formula	symmetry	method	remark	result	observed
orthorhombic GeS	-	revPBE+D3	D3 may have made this false	unit-cell edge length a 10.692 Å; b 3.688 Å; c 4.366 Å	a = 10.494, b = 3.642, c = 4.305 Å (orthorhombic layered, single crystal, 300 K, single-crystal XRD, on the paper's own axes)
skutterudite LaP12Ru4	-	DFT (r2SCAN)	-	modulus of elasticity in shear (isotropic) 110 GPa; polycrystalline Young's modulus E 273 GPa; Poisson's ratio (polycrystalline average) 0.237; C11 316 GPa; C12 102 GPa; C13 102 GPa	-
hcp Sc	P63/mmc	vdW-DF2	-	longitudinal sound speed 5.62 km s⁻¹; transverse sound velocity 3.20 km s⁻¹; ΘD 362 K	longitudinal speed of sound = 5.57 km/s, transverse speed of sound = 3.07 km/s (polycrystal, transducer transit time), Debye temperature = 360 K (hcp)
Ag2KS4Sb	I-42m	vdW-DF2	-	formation energy per atom -0.48 eV per atom	-